## Zn₃S₂Se (space group Cc), -2.4% strain along [100], no Poisson relaxation
HSE06@PBE results
calculated smallest direct gap: 3.257 eV

## galena (PbS) (space group Fm-3m)
GW (G0W0@PBE) results
calculated smallest direct gap: 0.820 eV
observed: smallest direct gap 0.41 eV (rocksalt, 300 K, direct)

## Ge₂SiN₄ (space group Cc), biaxially strained by +3% in the (100) plane, cell otherwise fixed
HSE06@PBE results
calculated smallest direct gap: 3.454 eV

## VCoSi (space group F4̄3m), -1% equibiaxial strain in (001)
GGA-PBE results
calculated smallest direct gap: 0.965 eV

## BeLa₂P₂Te (space group P6̄m2)
optB88-vdW results
calculated smallest direct gap: 1.709 eV

## HfSnGe₃SiN₈ (space group Pm)
HSE06@PBE results
calculated smallest direct gap: 2.627 eV

## monoclinic KO₃Cl (space group P2₁/m)
GGA-PBE results
calculated smallest direct gap: 5.552 eV
observed: band gap 8.0 eV (reflection and photoemission yield spectra)

## Al₂AsSb (space group R3m)
HSE06+D3(BJ) results
calculated smallest direct gap: 1.059 eV

## Ba2HfO4 (space group I4/mmm)
HSE06@PBE results
calculated smallest direct gap: 5.184 eV

## AsNbO4 (space group Pna21), +1.6% uniaxial strain along [001]
HSE06@PBE results
calculated smallest direct gap: 4.532 eV

## K₂CaH₂Br₂ (space group P4/mmm)
MS2 results
calculated smallest direct gap: 4.098 eV

## Ta₃VSe₁₀ (space group Amm2), at a pressure of 0.5 GPa
r²SCAN results
calculated smallest direct gap: 0.429 eV

## KLaZr₂O₆ (space group P4/mmm)
GGA-PBE results
calculated smallest direct gap: 3.255 eV

## smithsonite (ZnCO₃) (space group R3̄c), +1.5% equibiaxial strain in (0001)
LDA results
calculated smallest direct gap: 4.540 eV

## Pb₄SSeTe₂ (space group P3m1), in the Hg₄SSeTe₂ lattice
r²SCAN results
remark: doubtful: the gap is so narrow that the bands may be crossed or inverted
calculated smallest direct gap: 0.208 eV

## CaSnS₂ (space group R3̄m)
rSCAN results
calculated smallest direct gap: 1.526 eV

## ScInN2 (space group P4/mmm)
GGA-PBEsol results
calculated smallest direct gap: 0.952 eV

## vacancy-ordered double perovskite Cs₂PtCl₆ (space group Fm3̄m), ε_[111] = -0.5%, uniaxial
WC results
calculated smallest direct gap: 1.971 eV
observed: unstrained Cs2PtCl6 (Fm-3m): optical gap 2.16 eV (powder)

## Ba₂LaNbO₆ (space group C2/m)
HSE06@PBE results
calculated smallest direct gap: 5.186 eV

## Ti₂N₂O (space group Cmc2₁), +2% strain along [100], no Poisson relaxation
HSE03 results
calculated smallest direct gap: 3.007 eV

## LiSrGaP2 (space group I-4m2)
GW (G0W0@PBE) results
calculated smallest direct gap: 1.397 eV

## 2H-SiGe
GFN1-xTB (tight binding) results
calculated smallest direct gap: 1.044 eV

## Al₃Ga₂P₄As (space group R3m)
LAK results
calculated smallest direct gap: 2.170 eV

## W₄SSe₇ (space group P3m1)
HSE06@PBE results
calculated smallest direct gap: 1.583 eV

## tetragonal PbTiO₃, ε_[110] = -0.75%, uniaxial
GW (G0W0@PBE) results
calculated smallest direct gap: 4.492 eV

## Pb₃S₂Te (space group I4/mmm)
HSEsol results
calculated smallest direct gap: 0.327 eV

## PbAl2HfO6 (space group I-42m)
GGA-PBEsol results
calculated smallest direct gap: 3.328 eV

## GaVC₂ (space group Cm), +4.5% equibiaxial strain in (001)
HSEsol results
calculated smallest direct gap: 1.140 eV

## GeSe, 2D sheet
GGA-PBE results
calculated smallest direct gap: 1.129 eV

## RbBr (space group Fm3̄m), in the RbCl lattice
r²SCAN results
calculated smallest direct gap: 5.279 eV
observed: unstrained RbBr (rocksalt, Fm-3m): band gap 7.4 eV

## HfZrGe4Si2O16 (space group C2/m), -0.75% biaxial strain in the (001) plane
HSE06@PBE results
calculated smallest direct gap: 3.723 eV

## ZrSn₃S₈, 2D sheet
GGA-PBEsol results
calculated smallest direct gap: 1.214 eV